Computed values

DFT-PBEsol gives a (110)-oriented surface of ordered Hf0.8Zr0.2Fe in P4/mmm (8.8 Å thick) a density of states within about 0.2 eV of the Fermi level of 0.981 states/eV per atom, a spin polarisation near the Fermi level of -43.98 % and a largest spin moment on one atom of 0.998 μB. vdW-DF-C09 predicts that a (010)-oriented surface of BaMg5Pt2 in Immm (12.2 Å thick) has a calculated band gap of 0.00 eV. HISS gives Ca2CdBi2 in Cmc21 a calculated band gap of 0.64 eV. WC gives a (100) surface slab of SrInP (around 7 Å in thickness, indices relative to the ordered structure's axes, outermost Sr exchanged for Ca) a calculated band gap of 0.00 eV. DFT-PBEsol predicts that neutral antisite palladium on the iron sublattice (next to 6 Ni, 2 Pd and 4 Pt) in Fe3Pt4PdNi4 in Pm (24-atom host supercell) has a mean outward shift of the defect site's first shell of neighbours of 0.043 Å and a largest shift of a host atom of 0.067 Å. r2SCAN+rVV10 predicts that a substitutional yttrium impurity at the barium site in BaH5O3Cl in P4/nmm (1-in-4 replacement) has a net spin moment of the cell of 0.949 μB and a largest spin moment on one atom of 0.360 μB. DFT-PBEsol predicts that a (100)-oriented surface of ordered CdS0.8Te0.2 in I-4m2 (6.3 Å thick) has an electron affinity of 4.12 eV. DFT-r2SCAN gives a substitutional potassium impurity at the strontium site in CsSrCO3F in Amm2 (1-in-4 replacement) a substitution energy of 4.87 eV. vdW-DF-cx predicts that a (001)-oriented surface of ZrAg4 in Immm (21.8 Å thick) has a density of states within about 0.2 eV of the Fermi level of 0.466 states/eV per atom. r2SCAN+SOC gives a substitutional calcium impurity at the magnesium site (site 2 of 2) in Mg4ScSe5 in I4/mmm (1-in-20 replacement) (remark: doubtful: it includes the strain energy of another functional's geometry) a substitution energy of -1.66 eV. DFT-HSE06 predicts that a (100)-oriented surface of BaPt2GeBi in P21/m (14.3 Å thick) has a calculated band gap of 0.00 eV. DFT (LDA) predicts that neutral lithium at an interstitial site in PbRuTeO6 in P312 (27-atom host supercell) has a calculated gap between filled and empty levels of 0.000 eV. DFT-PBEsol predicts that Ti6P2O in C2/m has a volume of 13.4 Å³/atom. r2SCAN+SOC predicts that a neutral tin-site vacancy in IrSn4 in C2/m (30-site supercell, μ_Ir at the Ir-rich limit) (remark: doubtful: it includes the strain energy of another functional's geometry) has a formation energy of 0.92 eV. DFT-PBEsol gives a (11-20)-oriented surface of Sc2ZrN3 in P-3m1 (9.5 Å thick) a surface energy of 3.04 J/m2. r2SCAN+D3(BJ) predicts that ordered W0.5Mo0.5S0.5Se1.5 in Pmc21 has a volume of 19.9 Å³/atom. DFT-r2SCAN gives neutral antisite tellurium on the cadmium sublattice (next to 4 S) in ordered Cd0.75Zn0.25S0.5Te0.5 in Pmm2 (32-atom host supercell) a net spin moment of the cell of 2 μB and a largest spin moment on one atom of 0.703 μB. DFT-PBEsol predicts that Y4NiPd2PtAs4 in Pm has a volume of 19.0 Å³/atom. DFT-PBEsol gives N substituting for O (site 1 of 2) in KNaWO2F4 in P4/nmm (12.5% N) a calculated gap between filled and empty levels of 0.855 eV. DFT-r2SCAN gives ordered Sr0.75Ca0.25O in Pm-3m a formation energy of -3.03 eV/atom. DFT (LDA) predicts that a (001)-oriented surface of Nb2Mo in I4/mmm (19.4 Å thick) has a density of states within about 0.2 eV of the Fermi level of 1.032 states/eV per atom. DFT-PBEsol predicts that Mg3Y2Co2 in Cmmm has a bulk modulus of 51 GPa. In experiments on Nb3Pt (Pm-3n), the volume is 17.16 Å³/atom (diffraction). r2SCAN-L gives A15 Nb3Pt in Pm-3n a volume of 17.4 Å³/atom. HLE17 predicts that a substitutional palladium impurity at the gallium site (site 1 of 2) in CaGa4O7 in C2/c (6.25% Pd-doped) has a net spin moment of the cell of 1 μB and a largest spin moment on one atom of 0.533 μB.